half-Heusler NiSbSc (F-43m, cubic) / MACE-MPA-0 (machine-learned potential) / polycrystalline longitudinal sound velocity: 5.631 km/s / transverse sound velocity v_t of the polycrystalline aggregate: 3.183 km/s / θ_D from elastic constants: 394.9 K
InN3ScY (P3m1, trigonal), -2% uniaxial strain along [0001] / r²SCAN / electron effective mass m*: 0.50 m_e
Ba3HfO9Ti2 (P4mm, tetragonal), -3% uniaxial strain along [001], other dimensions held / GGA-PBE (remark: doubtful) / orientationally averaged effective hole mass (harmonic average): 1.272 m_e
AuNiSn2 (R3, rhombohedral) / GGA-PBE / formation enthalpy: -0.2 eV atom⁻¹
L10 AuPd (P4/mmm, tetragonal) / GGA-PBEsol / mean atomic volume: 16 Å3/atom
Ga3Al2P2Sb3 (Imm2) / GGA-PBEsol (remark: doubtful: the gap is so narrow that the bands may be inverted) / orientationally averaged effective hole mass (harmonic average): 0.129 m_e
Mg5SSe7Zn3 (R3m, rhombohedral) / GGA-PBEsol / orientationally averaged effective hole mass (harmonic average): 0.406 m_e
AlBaSi (P-6m2, hexagonal), -0.5% biaxial strain in the (0001) plane / AM05 / frequency of the lowest Γ-point optical mode (negative values denote imaginary frequencies): 110.3 cm⁻¹
AlCoTi (F-43m, cubic) / LAK / DOS near E_F (about ±0.2 eV): 0.958 states/eV per atom / average Fermi velocity: 3.521 10⁵ m/s
arsenopyrite AsFeS, -2.25% biaxial strain in the (001) plane / PET-OMAD-S (machine-learned potential) / mean atomic volume: 13 Å3/atom [experiment: unstrained AsFeS (P21/c): volume 14.62 Å³/atom (diffraction)]
CdPb5Te6 (C2/m, monoclinic), +2% uniaxial strain along [100] / GFN1-xTB (tight binding) / strain energy per atom: 1.778 meV atom⁻¹ / longitudinal stress in uniaxial tension (+) or compression (−): 0.901 GPa
BaO6SrTi2 (Amm2, orthorhombic) / GGA-PBE / mean atomic volume: 13 Å3/atom
Hf2ZrSe6 (P-31m), at 3 GPa / PET-MAD-S 1.6+D3(BJ) (machine-learned potential) / frequency of the lowest Γ-point optical mode (negative values denote imaginary frequencies): 59.91 cm⁻¹
AgAsI6Tl2 (Fm-3m, cubic), at 2 GPa / PET-OMAD-S (machine-learned potential) / mean atomic volume: 34 Å3/atom
rhombohedral BiFeO3, at 15 GPa / PBE0 / computed direct band gap: 3.958 eV / highest spin magnetic moment among all atomic sites: 4.093 μB [experiment: BiFeO3 (R3c): ordered moment 3.9 μB (for Fe, give or take 0.2, including the spin that spreads onto neighbouring oxygen, at 5 K, by inelastic neutron scattering, on a single crystal)]
SnCd2F6 (Cmcm) / GGA-PBE (remark: doubtful) / orientationally averaged effective hole mass (harmonic average): 3.944 m_e / largest normal-mode wavenumber at the simulation cell's Brillouin-zone center: 353.3 cm⁻¹
InGaPAs (Pmm2) / GGA-PBEsol / computed direct band gap: 0.260 eV
Hf3Se8Ti, nanosheet, +0.5% uniaxial strain in its plane, at right angles to a shortest lattice vector / GGA-PBE / IP: 5.5 eV
N2NbZr (P-6m2, hexagonal), +0.5% biaxial strain in the (0001) plane / MACE-MPA-0 (machine-learned potential) / mean atomic volume: 11 Å3/atom
Cl2InS2Y, nanosheet / GLLB-SC / computed direct band gap: 5.019 eV
theta-Al2O3 (C2/m, monoclinic), +1% uniaxial strain along [010] / PBE0 / computed E_g: 7.0 eV [experiment: unstrained Al2O3 (θ, C2/m): band gap 7.4 eV]
As2In5PSb2 (Cm, monoclinic), -1.2% biaxial strain in the (010) plane / PET-OMat-S (machine-learned potential) / strain energy per atom: 2.579 meV atom⁻¹ / average of the two in-plane principal stresses (tension taken as positive): -1.101 GPa
PdSe (P42/m) / GGA-PBEsol / elastic modulus C33: 168.4 GPa / elastic modulus C44: 14.55 GPa
MoS2Se2W (Pm, monoclinic), -1% biaxial strain in the (001) plane / r²SCAN / orientationally averaged effective hole mass (harmonic average): 0.837 m_e
Nd2CuS4 (I4/mmm) / GGA-PBEsol / highest spin magnetic moment among all atomic sites: 2.939 μB
Ge4Si4Ti3Zr (C2, monoclinic) / GGA-PBEsol / DOS near E_F (about ±0.4 eV): 0.359 states/eV per atom
wurtzite AlN (P63mc) / HSE06@PBE / computed direct band gap: 5.525 eV [experiment: band gap 6.2 eV (wurtzite, 300 K, direct)]
α-N4Si3, -1.5% biaxial strain in the (10-10) plane, other dimensions held / GGA-PBEsol / strain energy per atom: 8.329 meV atom⁻¹ / average of the two in-plane principal stresses (tension taken as positive): -8.632 GPa
MgO5Zn4 (P6_3mc, hexagonal) / rigid-ion Morse (force field) / θ_D from elastic constants: 396.8 K
GaInS6Y2 (P-6m2, hexagonal) / MACE-MPA-0+D3(BJ) (machine-learned potential) / compression modulus: 76 GPa
wurtzite AsGa, at 2 GPa / GGA-PBE / volumetric strain: -2.940 %
Al3Ga2In2P7 (I-4m2, tetragonal) / GGA-PBEsol / unit-cell parameter a: 3.940 angstrom / c-axis length: 39.04 angstrom / mass density: 3.653 g/cm³ / mean distance to the closest neighbouring atom: 2.393 angstrom / minimum first-shell distance around P: 2.370 angstrom / distance from P to its farthest first-shell neighbor: 2.516 angstrom